Computed values

Compound; Space group; Case; Theory; Remark; Result; measured
TmFe₄Cu₃O₁₂; Im-3; -; PBEsol; -; lattice constant a 7.078 Å; a = 7.309 Å (300 K, diffraction)
orthorhombic BaSi₂; -; -; HSE06; -; "lattice constant a 8.998 Å; lattice constant b 6.729 Å; lattice constant c 11.55 Å"; a = 8.92, b = 6.75, c = 11.57 Å (diffraction, on the paper's own axes)
Mn₂IrN; P-6m2; Co_Mn, sublattice concentration 1/18; r2SCAN; -; "lattice constant a 2.651 Å; lattice constant c 6.604 Å; mean distance from the doped site to its 3 nearest neighbours 1.968 Å; change in volume per atom 0.037 %"; -
Janus SnSSe; P3m1; -; r2SCAN+D3(BJ); -; "lattice constant a 3.743 Å; lattice constant c 6.083 Å; density 5.169 g/cm³; mean distance to the nearest neighbour 2.628 Å; mean spacing of the layers 6.083 Å"; -
Rb₂CoS₂; Ibam; P_S, with 12.5% phosphorus; PBEsol; "not the ground state; doubtful"; "lattice constant a 6.910 Å; lattice constant b 12.98 Å; lattice constant c 5.947 Å; mean distance from the doped site to its 2 nearest neighbours 2.122 Å; change in volume per atom -0.026 %"; -
pyrite-type RuO₂; -; Y_Ru, sublattice concentration 1/8; r2SCAN; -; "lattice constant a 4.920 Å; mean distance from the doped site to its 6 nearest neighbours 2.219 Å; change in volume per atom 5.098 %"; -
RbCu₄Se₃; P4/mmm; Zn_Cu, sublattice concentration 1/16; r2SCAN; -; "lattice constant a 4.018 Å; lattice constant c 10.08 Å; mean distance from the doped site to its 9 nearest neighbours 2.796 Å; change in volume per atom 1.075 %"; -
Ge₉Si₅; Cm; -; r2SCAN; -; "lattice constant a 17.20 Å; lattice constant b 3.949 Å; lattice constant c 9.667 Å"; -
WCo₂Al; P4/mmm; Cr_W, sublattice concentration 1/8; r2SCAN; -; "lattice constant a 2.692 Å; lattice constant c 6.557 Å; mean distance from the doped site to its 12 nearest neighbours 2.597 Å; change in volume per atom -1.049 %"; -
Ge₃N₄; I4₁/amd; Nb_Ge (4-fold site), sublattice concentration 1/12; r2SCAN; -; "lattice constant a 5.863 Å; lattice constant c 8.314 Å; mean distance from the doped site to its 4 nearest neighbours 1.983 Å; change in volume per atom 2.769 %"; -
CrIr₃; Pm-3m; -; r2SCAN; -; "lattice constant a 3.807 Å; density 18.92 g/cm³; mean distance to the nearest neighbour 2.692 Å; mean distance from Ir to its 12 nearest neighbours 2.692 Å"; a = 3.801 Å (α', ordered Cu3Au type)
Mg₂Y₃Ag; P4/mmm; -; r2SCAN; -; "lattice constant a 3.734 Å; lattice constant c 11.31 Å; density 4.458 g/cm³; mean distance to the nearest neighbour 3.214 Å; shortest distance between two atoms 3.168 Å"; -
TaNi14Ga; P4/mmm; Pd substituting for Ni (site 1 of 5), 1 in 28; r2SCAN; -; "lattice constant a 5.030 Å; lattice constant c 7.080 Å; mean distance from the doped site to its 12 nearest neighbours 2.545 Å; change in volume per atom 1.284 %"; -
Heusler Co₂FeSi; -; Cr_Fe, sublattice concentration 1/8; PBEsol; -; "lattice constant a 5.557 Å; mean distance from the doped site to its 8 nearest neighbours 2.439 Å; change in volume per atom 0.365 %"; -
MnAu4Al2; I4/mmm; -; PBEsol; -; "lattice constant a 5.807 Å; lattice constant c 7.022 Å"; -
Pb₅SnS₅Te; P3m1; Bi_Sn, sublattice concentration 1/4; r2SCAN+rVV10; -; "lattice constant a 4.122 Å; lattice constant c 22.88 Å; mean distance from the doped site to its 6 nearest neighbours 3.035 Å; change in volume per atom -0.378 %"; -
Zr₂TiS₄Se₂; Cm; -; r2SCAN+D3(BJ); -; "lattice constant a 18.85 Å; lattice constant b 3.633 Å; lattice constant c 5.910 Å"; -
Hf₅Si₃; P6₃/mcm; Au_Hf (8-fold site), sublattice concentration 1/20; r2SCAN; -; "lattice constant a 7.849 Å; lattice constant c 5.479 Å; mean distance from the doped site to its 8 nearest neighbours 2.799 Å; change in volume per atom -0.345 %"; -
In₂SeS; P2/m; P_S, sublattice concentration 1/8; r2SCAN+D3(BJ); doubtful: a label or description may not fit the structure that was computed; "lattice constant a 4.437 Å; lattice constant b 4.029 Å; lattice constant c 10.99 Å"; -
CaNi₃CuB; P6/mmm; -; r2SCAN; -; "lattice constant a 5.054 Å; lattice constant c 6.769 Å"; -
PtPd₉Bi₂; P4/mmm; -; r2SCAN; -; "lattice constant a 4.042 Å; lattice constant c 12.07 Å"; -
CuGe₂P₃; Imm2; -; r2SCAN; -; "lattice constant a 3.784 Å; lattice constant b 11.31 Å; lattice constant c 5.366 Å; density 4.365 g/cm³; mean distance to the nearest neighbour 2.270 Å; shortest distance between two atoms 2.252 Å"; CuGe2P3 (phase not stated): density 4.318 g/cm³
Ta₂WMo; F-43m; Nb_Mo, sublattice concentration 1/8; r2SCAN; -; "lattice constant a 6.450 Å; mean distance from the doped site to its 8 nearest neighbours 2.821 Å; change in volume per atom 0.543 %"; -
BeHgZnS₃; Imm2; -; HSE06; -; "lattice constant a 3.750 Å; lattice constant b 3.758 Å; lattice constant c 16.72 Å"; -